How well do first-principles methods describe cuprite-type Ag2O (Pn-3m)?

Band gap: expt.: 1.34 eV (powder, UV-Vis diffuse reflectance); 1.2 eV (approximate value); 1.4 eV (direct, approximate); 1.46 eV (p-type) | calculated: HSE06+D3(BJ)-ATM 1.29 eV; HSE06@PBE 1.22 eV; r2SCAN+rVV10 0.24 eV; GW (G0W0 from PBE) 1.02 eV; HSE03 1.06 eV; GW (G0W0 from LDA) 1.09 eV; r2SCAN 0.24 eV; HSE06 1.28 eV
Formation energy: expt.: -31 kJ/mol, or -0.107 eV/atom (formation enthalpy, cubic, 298 K); -30.56 kJ/mol, or -0.1056 eV/atom (formation enthalpy, 298 K) | calculated: r2SCAN -0.149 eV/atom; SevenNet-0 (machine-learned potential) -0.113 eV/atom
Volume: expt.: 17.50 Å³/atom (diffraction) | calculated: WC 17.66 Å³/atom; MACE-MPA-0 (machine-learned potential) 18.82 Å³/atom; LDA 16.64 Å³/atom; rev-vdW-DF2 17.94 Å³/atom; PBE 18.77 Å³/atom; r2SCAN+rVV10 17.62 Å³/atom; PET-OMAD-S (machine-learned potential) 17.42 Å³/atom; r2SCAN 17.91 Å³/atom; SevenNet-0 (machine-learned potential) 18.87 Å³/atom; SevenNet-l3i5 (machine-learned potential) 18.93 Å³/atom; PBEsol 17.31 Å³/atom